crystal & symmetry & theory & result & experimental value \\
\hline
orthorhombic Cr3C2 & - & DFT (r2SCAN) & maximum local spin magnetic moment μ_spin within a sphere 1.64 μ_B & - \\
AuMn2 & #139 & DFT (r2SCAN) & maximum local spin magnetic moment μ_spin within a sphere 3.99 μ_B & ordered moment 4.56 μB (single crystal, for Mn, 295 K, single-crystal neutron diffraction) \\
GaScNiO4 & #74 & r2SCAN+U & maximum local spin magnetic moment μ_spin within a sphere 1.69 μ_B; energy difference E_non-AM − E_AM between the most stable non-altermagnetic and altermagnetic orders -11 meV per magnetic atom & - \\
TiMnBa2O6 & #166 & r2SCAN+U & maximum local spin magnetic moment μ_spin within a sphere 2.65 μ_B & - \\
CsCoScTe3 & Cmcm & r2SCAN+rVV10 & maximum local spin magnetic moment μ_spin within a sphere 2.20 μ_B & - \\
CoCeSi2 & #63 & DFT (r2SCAN) & maximum local spin magnetic moment μ_spin within a sphere 0.35 μ_B & - \\
Sn2Co2Zr & #59 & DFT (r2SCAN) & maximum local spin magnetic moment μ_spin within a sphere 1.19 μ_B & - \\
IrRh9Mn2 & #123 & DFT (r2SCAN) & maximum local spin magnetic moment μ_spin within a sphere 3.73 μ_B & - \\
UCa2Li3S6 & #12 & DFT (r2SCAN) & maximum local spin magnetic moment μ_spin within a sphere 1.20 μ_B & - \\
Cr2FeIrN & Pmm2 & DFT (r2SCAN) & maximum local spin magnetic moment μ_spin within a sphere 2.78 μ_B & - \\
Be13U & #226 & DFT (r2SCAN) & maximum local spin magnetic moment μ_spin within a sphere 2.24 μ_B & - \\
IrMnBaO6 & #149 & r2SCAN+U & maximum local spin magnetic moment μ_spin within a sphere 2.59 μ_B & - \\